Computed values

## ordered Sn₀.₇₅Ge₀.₂₅O₂ in Cmmm, ε_[001] = -1%, uniaxial
PET-MAD-S 1.6 (machine-learned potential) results
V/N: 11.3 Å3/atom

## gallium monoselenide (GaSe), freestanding sheet
HSE06 hybrid DFT results
valence band maximum below the vacuum level: 6.35 eV

## BiSbSe₂Te, freestanding sheet
PET-OMat-S+D3(BJ) (machine-learned potential) results
lowest zone-centre optic mode frequency (negative when imaginary): 48.18 cm^-1

## ordered InP₀.₆Sb₀.₄ in Cm
MACE-MPA-0 (machine-learned potential) results
lowest zone-centre optic mode frequency (negative when imaginary): 43.86 cm^-1

## NdAuPb in P6₃/mmc
DFT (PBE) results
electronic DOS in a window of about ±0.2 eV centered on the Fermi energy: 2.906 states/eV per atom
spin polarization ratio near the Fermi energy: 87.05 %
max. atomic spin moment ms: 3.709 μB

## alpha-manganous sulfide, at the lattice parameters of CdS
DFT (PBEsol) results
average nearest-neighbour interatomic distance: 2.704 Å
average Mn-site bond length (6 nearest neighbors): 2.704 Å

## ScTaB₄ in Pmmm
DFT (PBE) results
heat of formation: -0.89 eV/atom

## MgBe₂As₂ in P3̄m1
DFT-LDA results
shear modulus (VRH average): 49.81 GPa
E_Hill: 125.0 GPa
stiffness matrix element C11: 180.9 GPa
stiffness matrix element C12: 46.06 GPa
stiffness matrix element C13: 36.13 GPa

## ZrSnSe4 in Imma
DFT (PBEsol) results
heat of formation: -0.75 eV/atom

## ScInN2 in R-3m, -0.75% biaxial strain in the (0001) plane
DFT (PBEsol) results
lowest zone-centre optic mode frequency (negative when imaginary): 135.9 cm^-1

## Al8Se5S3 in P3m1
PBE+D3(BJ) results
lowest zone-centre optic mode frequency (negative when imaginary): 15.42 cm^-1
direction-averaged optical dielectric constant: 6.511

## antifluorite Li2S in Fm-3m
AM05 results
V/N: 15.4 Å3/atom
experiment: volume 15.62 Å³/atom (diffraction)

## PtCo₂Al₆ in P4/mmm, at 4 GPa
PET-OMat-S (machine-learned potential) results
V/N: 15.4 Å3/atom

## TiPtSe4 in P2/m
r2SCAN+rVV10 results
remark: doubtful: the gap is so narrow that the bands may be crossed or inverted
theoretical direct band gap: 0.257 eV

## V₂Si₃C₃Sn₂ in P3m1
WC results
electronic DOS in a window of about ±0.2 eV centered on the Fermi energy: 0.648 states/eV per atom
spin polarization ratio near the Fermi energy: -1.05 %
max. atomic spin moment ms: 2.413 μB

## RbKMnF4 in I4mm, +1.5% biaxial strain in the (100) plane
DFT (PBE) results
length of lattice vector c: 13.92 Å
density: 3.298 g/cm3
average nearest-neighbour interatomic distance: 2.328 Å
minimum first-shell distance around F: 2.124 Å
maximum first-shell F–neighbour separation r_max: 2.176 Å
ε⊥ (normal to the (100) plane): -0.948 %

## TlGaSeTe in P-6m2
PBE+D3(BJ) results
V/N: 30.5 Å3/atom

## Fe2CoPd in P4/mmm, -4.5% biaxial strain in the (001) plane
DFT (PBE) results
remark: without LO-TO splitting
highest optical phonon frequency at Γ: 223 cm^-1

## ordered Hf₀.₇₅Zr₀.₂₅N in Cmmm, (001) biaxial strain, ε = +2%
DFT (PBE) results
maximum first-shell N–neighbour separation r_max: 2.359 Å
ε⊥ (normal to the (001) plane): -1.350 %

## Mg2CdGe3O6 in Cm, at 9 GPa
HSE06@PBE results
theoretical direct band gap: 1.515 eV

## Li₂TaNbO₆ in R3̄
DFT (PBEsol) results
theoretical direct band gap: 2.972 eV

## LuH2Cl in P6/mmm
DFT (PBE) results
lowest zone-centre optic mode frequency (negative when imaginary): 37.83 cm^-1

## BaZn₂ in Imma, (001) biaxial strain, ε = -3%
DFT (PBE) results
V/N: 28.2 Å3/atom

## wurtzite aluminium arsenide in P6₃mc
GFN1-xTB (tight binding) results
relative energy vs. the sphalerite-type polymorph: -0.17 meV/atom

## Ge₂Si in I4̄m2, (001) biaxial strain, ε = +2%
DFT-LDA results
energy relative to the unstrained structure: 7.431 meV/atom
direction-averaged in-plane stress σip (positive for tension): 2.714 GPa

## PbPt₂S₂Te in P4̄m2, (100) biaxial strain, ε = -0.8%
DFT (PBE) results
length of lattice vector c: 22.80 Å
density: 8.801 g/cm3
average nearest-neighbour interatomic distance: 2.475 Å
minimum first-shell distance around Te: 2.567 Å
maximum first-shell Te–neighbour separation r_max: 2.569 Å
ε⊥ (normal to the (100) plane): 0.435 %

## AlGaMgO₄ in R3m, (112̄0) biaxial strain, ε = -1.2%
DFT (PBEsol) results
electron band mass: 0.31 m_0

## TaNb2CuAl7 in Cm
PET-OMAD-S (machine-learned potential) results
shear modulus (VRH average): 75.76 GPa
E_Hill: 189.8 GPa

## SrAg₄PbO₄ in C2, (010) biaxial strain, ε = +3%
DFT (PBE) results
maximum first-shell Ag–neighbour separation r_max: 2.124 Å
ε⊥ (normal to the (010) plane): -4.640 %

## cubic perovskite barium ruthenium trioxide in Pm3̄m
DFT-LDA results
remark: doubtful
electronic DOS in a window of about ±0.2 eV centered on the Fermi energy: 1.005 states/eV per atom
shear modulus (VRH average): 79.50 GPa
E_Hill: 210.9 GPa
stiffness matrix element C11: 276.9 GPa
stiffness matrix element C12: 166.0 GPa
stiffness matrix element C44: 101.2 GPa

## H₂ZrTeO₆ in R3̄, at 8 GPa
r2SCAN meta-GGA results
volumetric strain: -3.300 %

## beta-tungsten diphosphide
DFT (PBE) results
V/N: 14.9 Å3/atom
experiment: volume 14.64 Å³/atom (diffraction)